At the r2SCAN+U level, NiO2H [Pmn21, no. 31] shows a magnetic moment of 0.2 μB/atom.

At the r2SCAN meta-GGA level, Nb2SCl3 [C2/m] shows a formation energy of -1.4 eV per atom.

At the r2SCAN+rVV10 level, PtGeTe3 [R3m, no. 160] shows a calculated bandgap energy of 0.0 eV.

According to GW (G0W0 from r2SCAN), TlRa2TaO6 [Fm-3m] (start: r²SCAN) has a calculated bandgap energy of 3.9 eV.

At the r2SCAN meta-GGA level, K3P7S19 [P1, no. 1] shows an ε_elec from r2SCAN of 4.80.

At the r2SCAN+rVV10 level, PdY2Sb2 [P63mc, no. 186] shows a magnetic moment of 0.0 μB/atom.

At the DD-r2SCANH level, MgLi2F4 [R3m, no. 160] shows a difference between the lowest direct and fundamental band gaps (E_dir − Eg) in DD-r2SCANH of 0.00 eV.

According to r2SCAN+rVV10, Al2Se3 [Pnma, no. 62] has a mean atomic volume of 26 A^3/atom. Experimentally, Al2Se3 (Cc) has a volume of 24.63 Å³/atom (diffraction).

According to r2SCAN+rVV10, KMnNi3As3 [Cmcm] has a magnetic moment of 0.0 μB/atom.

At the r2SCAN meta-GGA level, SnTl2NiSc5 [Cmcm, no. 63] shows a formation energy of -0.5 eV per atom.

At the r2SCAN meta-GGA level, BeMgSi [Pnma, no. 62] (no spin) shows a G of 48 GPa and a Young's modulus of 120 GPa.

According to r2SCAN+rVV10, BiPbO2I [P4/mmm, no. 123] has a formation energy of -1.2 eV per atom.

At the GGA-PBE level, LiAsF6 [R-3] shows a density ρ of 3.10 g/cm³, an energy above the lowest-energy combination of other phases of -97 meV per atom and a crystal binding energy relative to isolated atoms of 3.81 eV per atom.

At the HSEsol level, AlBS3 [Cc, no. 9] shows a calculated lowest direct bandgap of 3.66 eV, a density ρ of 2.67 g/cm³ and an energy above the lowest-energy combination of other phases of 38 meV per atom.

At the GGA-PBE level, BeNb3B5 [P-62m, no. 189] shows a formation energy of -0.7 eV per atom.

At the r2SCAN meta-GGA level, CsLu2BiO6 [C2/m] shows a magnetic moment of 0.0 μB/atom.

According to GGA-PBE, half-Heusler BiNiY has a density ρ of 8.65 g/cm³, an energy above the lowest-energy combination of other phases of -64 meV per atom and a crystal binding energy relative to isolated atoms of 4.52 eV per atom.

According to r2SCAN meta-GGA, Be3FeMn2 [R-3m, no. 166] has a formation energy of -0.1 eV per atom.

According to r2SCAN meta-GGA, AgTiVS4 [Imma] has a highest magnetic moment on any atom of 1.67 Bohr magnetons, a magnetisation μ0M of 0.00 T and an E(lowest non-FM order) − E(FM) of -12 meV per magnetic atom.

According to r2SCAN meta-GGA, HgTlF2 [I4/mmm, no. 139] has a Debye average elastic wave velocity (vm) of 1.20 km/s, a longitudinal sound velocity along the fastest direction of 2.24 km/s, a lowest elastic wave velocity along any direction of 0.96 km/s, a Zac (polycrystalline) of 18.2 MRayl and an amorphous limit of the lattice thermal conductivity at 300 K from the Cahill model of 0.31 W/(m·K).

According to r2SCAN+rVV10, BiSrBaS4 [P-1, no. 2] has a magnetic moment of 0.0 μB/atom.

According to HSEsol, PbCsBr3 [R-3, no. 148] has a calculated lowest direct bandgap of 4.27 eV, a density ρ of 4.46 g/cm³ and an energy above the lowest-energy combination of other phases of 29 meV per atom. Experimentally, PbCsBr3 (orthorhombic, Pnma) has a density of 4.87 g/cm³ (300 K).

At the r2SCAN meta-GGA level, Sr2GeS4 [P21/m, no. 11] shows a magnetic moment of 0.0 μB/atom.

According to r2SCAN+rVV10, ThBa4Sb2Se3 [R3m, no. 160] has a magnetic moment of 0.0 μB/atom.